Simulation summary

Q: What does HSEsol give for Ti3AlC2 MAX phase (remark: the same as without the splitting, since it is a metal in HSEsol)?
A: The maximum phonon frequency at Γ with the non-analytical term correction is 706 cm-1.

Task: estimate the LAK result for SrIn2O4 (space group Pnma, No. 62).
Answer: cell volume per atom 13.7 Å³ per atom
Measurements on SrIn2O4 (Pnma) find a volume of 13.10 Å³/atom (diffraction).

Q: What does RPBE give for SrBi2Nb2O9 (space group Cmc21, No. 36)?
A: The maximum phonon frequency at Γ with the non-analytical term correction is 827 cm-1.

Task: estimate the hybrid DFT (HSE06) result for Sn2P2Se6 (space group P21/c) (on the r2SCAN+rVV10 structure).
Answer: calculated E_g 1.71 eV
Measurements on Sn2P2Se6 (P21/c) find a band gap of 1.73 eV (single crystal).

Q: What does hybrid DFT (HSE06) give for rhombohedral PrAlO3?
A: The formation energy per atom is -3.38 eV atom⁻¹.

Q: What does r2SCAN with independent particles and r2SCAN's gap give for chalcopyrite ZnSiAs2 (with r2SCAN cell and atomic positions) (remark: at long wavelengths)?
A: The refractive index (RI) is 3.34 and the birefringence δ is 0.0249.
Experimentally, ZnSiAs2 (I-42d) has a refractive index of 3.19 (chalcopyrite, at 10600 nm).

Q: What does HSEsol give for γ-TiAl?
A: The cell volume per atom is 15.9 Å³ per atom.

Task: estimate the PBE0 result for Magnéli phase V4O7.
Answer: θ_Debye 706 K
Experimentally, it has a Debye temperature of 729 K.